r2SCAN+rVV10 run on BeF2 (beryllium fluoride) (P42/nmc, no. 137), temperature: 300 finished: lattice thermal conductivity along the c axis at 300 K (BTE, r2SCAN) = 0.67 W m⁻¹ K⁻¹
r2SCAN+rVV10 run on lithium gallium silicide (LiGa6Si) (R-3m, no. 166), temperature: 300 finished: lattice thermal conductivity along the c axis at 300 K (BTE, r2SCAN) = 3.52 W m⁻¹ K⁻¹
r2SCAN run on InSbSiO6 (P312, no. 149), temperature: 300 finished: lattice thermal conductivity along the c axis at 300 K (BTE, r2SCAN) = 15.77 W m⁻¹ K⁻¹
r2SCAN run on YOF (yttrium oxyfluoride) (C2/c, no. 15), temperature: 300 finished: lattice thermal conductivity along the c axis at 300 K (BTE, r2SCAN) = 2.33 W m⁻¹ K⁻¹
r2SCAN+rVV10 run on magnesium mercury telluride (Mg3HgTe4) (P-43m, no. 215), temperature: 300 finished: lattice thermal conductivity along the c axis at 300 K (BTE, r2SCAN) = 2.23 W m⁻¹ K⁻¹
r2SCAN run on potassium tin antimonide (KSnSb) (P63mc, no. 186), temperature: 300 finished: lattice thermal conductivity along the c axis at 300 K (BTE, r2SCAN) = 1.38 W m⁻¹ K⁻¹
r2SCAN run on AlB2N3 (Imm2, no. 44), temperature: 300 finished: lattice thermal conductivity along the c axis at 300 K (BTE, r2SCAN) = 133.79 W m⁻¹ K⁻¹
r2SCAN run on GaRh3O6 (Pc), temperature: 300 finished: lattice thermal conductivity along the c axis at 300 K (BTE, r2SCAN) = 27.28 W m⁻¹ K⁻¹
r2SCAN+rVV10 run on KVO3 (potassium metavanadate) (Pbcm, no. 57), temperature: 300 finished: lattice thermal conductivity along the c axis at 300 K (BTE, r2SCAN) = 2.15 W m⁻¹ K⁻¹
r2SCAN run on SnO2 (stannic oxide) (Pbca, no. 61), temperature: 300 finished: lattice thermal conductivity along the c axis at 300 K (BTE, r2SCAN) = 19.88 W m⁻¹ K⁻¹ [lab value: SnO2 (tetragonal, P42/mnm): thermal conductivity = 51.4 W/(m K) (single crystal, along c, 298 K, laser flash)]
r2SCAN+rVV10 run on GaGeAs (P3m1), temperature: 300 finished: lattice thermal conductivity along the c axis at 300 K (BTE, r2SCAN) = 37.85 W m⁻¹ K⁻¹
r2SCAN run on GaAl3N4 (P63mc), temperature: 300 finished: lattice thermal conductivity along the c axis at 300 K (BTE, r2SCAN) = 132.45 W m⁻¹ K⁻¹
r2SCAN run on BeZn2SiAsPSe2 (Pmm2, no. 25), temperature: 300 finished: lattice thermal conductivity along the c axis at 300 K (BTE, r2SCAN) = 14.17 W m⁻¹ K⁻¹
r2SCAN run on MoSI (F-43m, no. 216), temperature: 300 finished: lattice thermal conductivity along the c axis at 300 K (BTE, r2SCAN) = 4.19 W m⁻¹ K⁻¹
r2SCAN run on YFe3IrAs12 (R-3), temperature: 300 finished: lattice thermal conductivity along the c axis at 300 K (BTE, r2SCAN) = 1.65 W m⁻¹ K⁻¹
r2SCAN+rVV10 run on spinel mercury indium sulfide, temperature: 300 finished: lattice thermal conductivity along the c axis at 300 K (BTE, r2SCAN) = 1.76 W m⁻¹ K⁻¹
r2SCAN+rVV10 run on K-In-Al-Sn compound K2InAlSn4 (Cc, no. 9), temperature: 300 finished: lattice thermal conductivity along the c axis at 300 K (BTE, r2SCAN) = 1.04 W m⁻¹ K⁻¹
r2SCAN run on Be2B2O5 (Cm, no. 8), temperature: 300 finished: lattice thermal conductivity along the c axis at 300 K (BTE, r2SCAN) = 64.47 W m⁻¹ K⁻¹
r2SCAN run on hafnon (hafnium orthosilicate), temperature: 300, grain: 20 finished: lattice thermal conductivity along the c axis at 300 K (BTE, r2SCAN) = 22.18 W m⁻¹ K⁻¹ [lab value: thermal conductivity = 11 W/(m K) (polycrystal, 295 K)]
r2SCAN+rVV10 run on sodium gallium tin phosphide (NaGa3SnP4) (P3m1, no. 156), temperature: 300 finished: lattice thermal conductivity along the c axis at 300 K (BTE, r2SCAN) = 1.88 W m⁻¹ K⁻¹
r2SCAN run on Sc3RhO6 (R-3), temperature: 300 finished: lattice thermal conductivity along the c axis at 300 K (BTE, r2SCAN) = 15.63 W m⁻¹ K⁻¹
r2SCAN run on KLaSn2Te2O12 (P312, no. 149), temperature: 300 finished: lattice thermal conductivity along the c axis at 300 K (BTE, r2SCAN) = 0.89 W m⁻¹ K⁻¹
r2SCAN run on BaPbHf2(BO3)4 (R-3, no. 148), temperature: 300 finished: lattice thermal conductivity along the c axis at 300 K (BTE, r2SCAN) = 1.27 W m⁻¹ K⁻¹
r2SCAN+rVV10 run on Cs3TaTe2S2 (Pnma, no. 62), temperature: 300 finished: lattice thermal conductivity along the c axis at 300 K (BTE, r2SCAN) = 0.21 W m⁻¹ K⁻¹